Neutral arsenic on the gallium site (As_Ga) (site 2 of 5) in Ga5InAs4Sb2 (P3m1) (supercell size: 36 atoms, reference: pure elements) was studied in HSE06 hybrid DFT (remark: doubtful: it includes the strain energy of another functional's geometry), where its ΔEf equals 1.99 eV. Al8Ir4CuFe (Pmmm) was studied in DFT (PBEsol), where its volume per atom equals 14.5 Å3/atom. Within r2SCAN meta-GGA, a cadmium dopant on an indium site (Cd_In) in InCuSiTe4 (I-4) (site fraction 1/5) is found to have a cell length a of 6.226 angstrom, a unit-cell edge length c of 11.38 angstrom, an average bond length at the dopant site (4 nearest neighbors) of 2.824 angstrom and a volume change per atom of -0.442 %. Within r2SCAN meta-GGA, Fr3HBrF (C2/m) is found to have a volume per atom of 38.4 Å3/atom. Cu substituting for Ni (11-fold site) in MnNi5P (P4/mmm) (1 in 20) was studied in DFT (PBEsol), where its average DOS within approximately ±0.4 eV of the Fermi level equals 0.563 states/eV per atom, its spin polarization near EF equals 35.05 %, its total spin moment ms of the cell equals 17.6 μ_B and its maximum spin magnetic moment on a single atom equals 3.384 μ_B. ordered Hg0.5Zn0.5Se0.5Te0.5 (P3m1) was studied in SevenNet-0 (machine-learned potential), where its E_form equals -0.36 eV atom⁻¹. Within MS2, a neutral ruthenium vacancy (V_Ru) in PdRuZr4 (P4/mmm) (supercell size: 24 atoms, reference: pure elements) (remark: doubtful: it includes the strain energy of another functional's geometry) is found to have a ΔEf of 2.05 eV. A (110) slab of Mo3V (Fm-3m) (4.4 Å thick) was studied in HISS, where its average DOS within approximately ±0.2 eV of the Fermi level equals 0.902 states/eV per atom. Sr2TeH2 (I4/mmm) was studied in DFT (PBEsol), where its lowest zone-center optical phonon frequency (negative if imaginary) equals 89.36 cm-1. Within DFT (PBEsol), a neutral Be vacancy in BeCu2I4 (I-42m) (35-atom cell) (remark: doubtful) is found to have a total spin moment ms of the cell of 0.479 μ_B and a maximum spin magnetic moment on a single atom of 0.027 μ_B. Within DFT (PBEsol), neutral copper on the platinum site (Cu_Pt) (next to 8 Al and 2 Ir) in Al8CuPt2Ir (C222) (supercell size: 36 atoms, reference: pure elements) is found to have a ΔEf of 1.15 eV. Within r2SCAN+D3(BJ), a neutral antimony vacancy (V_Sb) (next to 3 S and 3 Se) in ordered Sb2S1.5Se1.5 (P21/m) (periodic cell with 40 atoms) is found to have a theoretical maximum gap around the Fermi energy of 0.865 eV and a theoretical gap between the highest occupied and lowest unoccupied levels of 0.000 eV. Measurements on Sb2S1.5Se1.5 (alloy, Pnma) find a band gap of 1.33 eV (nanostructure, optical absorption).